DFT results

With r2SCAN+U, we obtain for Sr23Ni24CrO72 in P1 an atomic volume of 12.0 A^3/atom.
Calculations on Li2Ta3N5 in C2/m with r2SCAN yield an atomic volume of 9.9 A^3/atom.
Calculations on GdCoAl5 in P4/mmm with r2SCAN+rVV10 yield an atomic volume of 17.1 A^3/atom.
Calculations on Cu3GeTe4 in I-42m with r2SCAN+rVV10 yield an atomic volume of 25.8 A^3/atom.
Calculations on Ca2CdAs2 in Cmc2_1 with r2SCAN yield an atomic volume of 25.5 A^3/atom. In experiments on it, the volume is 25.44 Å³/atom (296 K, diffraction).
Calculations on rock-salt ScSb in Fm-3m (no spin) with r2SCAN yield an atomic volume of 25.4 A^3/atom. In experiments on ScSb (Fm-3m), the volume is 25.14 Å³/atom (diffraction).
Calculations on Be16Si16BiAs15P16 in P1 with r2SCANh yield an atomic volume of 17.9 A^3/atom.
With r2SCAN, we obtain for NaLiO in P4/nmm an atomic volume of 9.9 A^3/atom.
Calculations on Sc5N4 in R-3m with r2SCAN yield an atomic volume of 12.9 A^3/atom.
Calculations on ζ′-Ag2Ga with r2SCAN+rVV10 yield an atomic volume of 16.5 A^3/atom.
Calculations on Ga5SnSb3Te in P1 with r2SCAN+rVV10 yield an atomic volume of 28.9 A^3/atom.
With r2SCAN+rVV10, we obtain for Zr2MoPd in P4/mmm an atomic volume of 18.3 A^3/atom.